Calculated properties

fct PtCo, (001) plane strained biaxially by +1.5% by PBEsol+SOC -> net magnetic moment 1.1 μB/atom; vs experiment: unstrained PtCo (P4/mmm): net moment 1.2 μB/atom
tetragonal MgRb$_2$GeS$_4$ in I$\bar{4}$2m by HSE06 -> formation energy -1.1 eV/atom
tetragonal BiAuOSe in P4/nmm by LDA -> density of states within about 0.2 eV of the Fermi level 0.131 states/eV per atom
Ta4CrMn3 in P4/mmm by PET-OMat-S (machine-learned potential) -> bulk modulus 226 GPa
Rb2UBr6 in Fm-3m, +4.5% biaxial strain in the (001) plane, other dimensions held by PBEsol -> mean distance to the nearest neighbour 3.014 Å, shortest distance from Rb to its first shell of neighbours 3.923 Å, longest distance from Rb to its first shell of neighbours 4.008 Å
trigonal calcium manganese fluoride CaMnF$_6$ in P312 by RPA@r2SCAN -> formation energy -3.1 eV/atom
monoclinic SnY$_4$SbS$_2$ in P2/m, (010) plane strained biaxially by -1.6% by r2SCAN -> density of states within about 0.2 eV of the Fermi level 0.277 states/eV per atom, energy relative to the unstrained cell 5.631 meV/atom, mean in-plane stress, positive in tension -2.298 GPa
cubic Cd-In compound Cd$_3$In in Pm$\bar{3}$m, (001) plane strained biaxially by +2.4% by WC (remark: doubtful) -> energy relative to the unstrained cell 7.494 meV/atom
tetragonal barium tantalum platinum silicide Ba$_2$TaPt$_4$Si$_3$ in P$\bar{4}$m2 by HSE06 -> formation energy -0.8 eV/atom
monoclinic silver bismuth selenide Ag$_3$BiSe$_4$ in Pc by LDA -> density of states within about 0.4 eV of the Fermi level 0.604 states/eV per atom
tetragonal AgSbH$_6$ in P4/mmm, P4/mmm chemical order, 33% hetero-pairs by MS2 -> density of states within about 0.4 eV of the Fermi level 0.139 states/eV per atom
monoclinic niobium tantalum carbide NbTa$_3$C$_2$ in C2/m by revTPSS -> density of states within about 0.4 eV of the Fermi level 0.314 states/eV per atom
orthorhombic strontium peroxide (SrO$_2$) in Pnma, at p = 10 GPa by rMS-RPBEl -> volume 13 Å³/atom; vs experiment: SrO2 (I4/mmm) at ambient pressure: volume 13.76 Å³/atom (diffraction)
rhombohedral Sn$_5$Ge$_2$Pb$_3$ in R3m by r2SCAN -> volume 35 Å³/atom
rhombohedral Al$_5$In$_2$P$_5$Sb$_2$ in R3m, -1.5% [11$\bar{2}$0] uniaxial strain by PET-OMat-S (machine-learned potential) -> energy relative to the unstrained cell 1.606 meV/atom, uniaxial stress, positive in tension -1.356 GPa
In2Ga2S5Se in C2 by PBEsol -> lowest optical phonon at the zone centre (negative if imaginary) 56.86 cm⁻¹